Na3GaB4O9 (P21/m): theory against experiment

Volume: measured: 10.63 Å³/atom (293 K, diffraction) | calculated: DFT (r2SCAN) 10.65 Å³/atom